NaCl-type ScP; DFT-PBEsol (remark: without LO-TO splitting); highest optical phonon frequency at Γ 322 cm^-1
YAlGa4N6 (Cm); SevenNet-l3i5 (machine-learned potential) (remark: without LO-TO splitting); highest optical phonon frequency at Γ 666 cm^-1
zinc-blende SiGe, -1% uniaxial strain along [111]; PET-OMAD-S (machine-learned potential) (remark: without LO-TO splitting); highest optical phonon frequency at Γ 406 cm^-1; vs experiment: Si0.5Ge0.5 (diamond-type random alloy, Fd-3m): highest zone-centre phonon = 490 cm⁻¹ (film, 300 K, Raman scattering)
zinc-blende AlP (F-43m), -4.5% uniaxial strain along [110]; r²SCAN+D3(BJ) (remark: without LO-TO splitting); highest optical phonon frequency at Γ 462 cm^-1; vs experiment: unstrained AlP (zincblende, F-43m): zone-centre TO phonon = 54.5 meV
KAgGeF6 (F-43m); PBE+D3(BJ) (remark: without LO-TO splitting); highest optical phonon frequency at Γ 545 cm^-1
Sn2Pb2Se3Te (P4/mmm); PET-OMAD-S (machine-learned potential) (remark: without LO-TO splitting); highest optical phonon frequency at Γ 112 cm^-1
Ga2TeSe (R3m), at 3 GPa; PBEsol+D3(BJ) (remark: without LO-TO splitting); highest optical phonon frequency at Γ 316 cm^-1
gray As (R-3m), -1.2% uniaxial strain along [1-100]; PBE+D4 (remark: without LO-TO splitting); highest optical phonon frequency at Γ 241 cm^-1; vs experiment: As (R-3m): highest zone-centre phonon = 256 cm⁻¹ (at room temperature, by Raman spectroscopy, on a single crystal)
Pb3SSe2 (P-3m1); DFT-PBE (remark: without LO-TO splitting); highest optical phonon frequency at Γ 194 cm^-1
Y6ScAlN8 (P2/m); PET-MAD-S 1.6 (machine-learned potential) (remark: without LO-TO splitting); highest optical phonon frequency at Γ 609 cm^-1
NiSi (Pmmn), +2.4% uniaxial strain along [010], other dimensions held; DFT-PBEsol (remark: without LO-TO splitting); highest optical phonon frequency at Γ 407 cm^-1; vs experiment: NiSi (Pnma): highest zone-centre phonon = 398 cm⁻¹ (film, Raman scattering at room temperature)
Au3NbSe4 (P-43m); DFT-r2SCAN (remark: without LO-TO splitting); highest optical phonon frequency at Γ 265 cm^-1